crystal	space group	case	method	remark	result	measured
orthorhombic Nb2MoVO8	Cmm2	-	HSEsol	not the ground state	highest spin magnetic moment among all atomic sites 1.392 μB	-
trigonal VSnS4	P-3m1	-2% uniaxial strain parallel to [1-100]	DFT-LDA	-	highest spin magnetic moment among all atomic sites 1.201 μB; E_strained − E_unstrained 2.875 meV/atom; uniaxial stress σ (positive in tension) -2.649 GPa	-
cubic Na2MnF6	Fm-3m	-	r2SCAN meta-GGA	-	highest spin magnetic moment among all atomic sites 2.776 μB	-
monoclinic LiNiMo2O8	C2/c	-	PBE+U	-	highest spin magnetic moment among all atomic sites 1.820 μB	-
monoclinic NaFeO2	C2/m	-	DFT (PBE)	doubtful	highest spin magnetic moment among all atomic sites 3.625 μB	NaFeO2 (β, Pna21): ordered moment 4.2 μB (for Fe, 290 K)
cubic KTiH3	Pm-3m	same cell size and shape as KVH3	DFT (PBE)	-	highest spin magnetic moment among all atomic sites 0.951 μB	-
ordered TiCl1.5Br1.5	-	sheet	PW91	-	highest spin magnetic moment among all atomic sites 0.793 μB	-
NaCaCoF6	C2/c	-	r2SCAN meta-GGA	-	highest spin magnetic moment among all atomic sites 3.240 μB	-
V4Fe3AgO12	R-3	-	r2SCAN meta-GGA	-	highest spin magnetic moment among all atomic sites 3.580 μB	-
CoAl2O4	Fd-3m	+3.6% biaxial strain in the (001) plane, other dimensions held	PBE+U	-	highest spin magnetic moment among all atomic sites 2.740 μB	unstrained CoAl2O4 (spinel, Fd-3m): ordered moment 1.9 μB (for Co, 3 K, neutron powder diffraction)
monoclinic Sr4Cr6MoO16	C2	-	PBE+U	-	highest spin magnetic moment among all atomic sites 2.860 μB	-
orthorhombic MnZn3SeTe3	Amm2	pressure: 4 GPa	DFT-LDA	-	highest spin magnetic moment among all atomic sites 4.066 μB	-